{"compound": "double perovskite Ba2UZnO6", "method": "r²SCAN", "theoretical E_g^dir [eV]": 1.950}
{"compound": "HgBe4SeTe4", "space_group": "Cm, no. 8", "system": "at 4.5 gigapascals", "method": "B1WC", "theoretical E_g^dir [eV]": 1.609}
{"compound": "La2S2HF", "space_group": "P-6m2, no. 187", "method": "DD-r2SCANH", "theoretical E_g^dir [eV]": 3.652}
{"compound": "Ge3O4", "space_group": "Pbam", "method": "r2SCANh", "theoretical E_g^dir [eV]": 2.470}
{"compound": "rhombohedral ScCuO2", "system": "+4.5% biaxial (0001) strain at constant perpendicular cell length", "method": "GW (G₀W₀@r2SCAN)", "theoretical E_g^dir [eV]": 3.469, "measured": "unstrained ScCuO2 (3-layer polytype, R-3m): optical gap 3.88 eV (powder, UV-vis absorption spectra)"}
{"compound": "C6H3F3", "space_group": "C2/c, no. 15", "method": "mBEEF", "theoretical E_g^dir [eV]": 4.885}
{"compound": "LaBiO4", "space_group": "C2/c, no. 15", "system": "-0.5% [010] uniaxial strain", "method": "HSE", "theoretical E_g^dir [eV]": 2.666, "ΔE vs. the undeformed cell [meV per atom]": 0.211, "tension-positive uniaxial stress [GPa]": -0.681}
{"compound": "body-centered tetragonal NbO2", "space_group": "I41/a, no. 88", "system": "at 6 gigapascals", "method": "CAM-B3LYP", "theoretical E_g^dir [eV]": 4.535}
{"compound": "Ca4H6BrCl", "space_group": "C2/m, no. 12", "system": "under uniaxial strain of +3% in the [010] direction, other dimensions fixed", "method": "HSE", "theoretical E_g^dir [eV]": 2.748, "ΔE vs. the undeformed cell [meV per atom]": 3.009, "tension-positive uniaxial stress [GPa]": 2.301}
{"compound": "Cu2HfS2Se", "space_group": "C2/m, no. 12", "method": "r2SCANh", "theoretical E_g^dir [eV]": 1.699}
{"compound": "Mg2Si", "space_group": "Fm-3m", "method": "r²SCAN", "theoretical E_g^dir [eV]": 2.492, "measured": "smallest direct gap 2.17 eV"}
{"compound": "Cu3AuS2", "space_group": "R32, no. 155", "system": "+3% [0001] uniaxial strain", "method": "evGW0@PBEsol", "theoretical E_g^dir [eV]": 1.819}